Computed values

| compound | symmetry | functional | formation enthalpy [eV/atom] | measured |
|---|---|---|---|---|
| Bi2SbSe3 | P-3m1 | r²SCAN+rVV10 | -0.36 | - |
| Be2CoNi | #225 | GGA-PBEsol | -0.43 | - |
| Cs5Lu3O23Sn8 | #2 | r²SCAN | -2.18 | - |
| NaTaO3 | R3m | r²SCAN+rVV10 | -2.91 | NaTaO3 (orthorhombic perovskite, Pnma): formation enthalpy -1378 kJ/mol (powder, 298 K, oxide melt solution calorimetry with thermochemical cycle) |
| orthorhombic potassium tetrathioantimonate | - | r²SCAN | -1.07 | - |
| BaCs2F4 | #122 | r²SCAN | -3.37 | - |
| Br2Li3N3 | #5 | r²SCAN | -0.94 | - |
| nitrate of potash | #12 | r²SCAN | -1.05 | KNO3 (rhomb): formation enthalpy -494.5 kJ/mol (298 K) |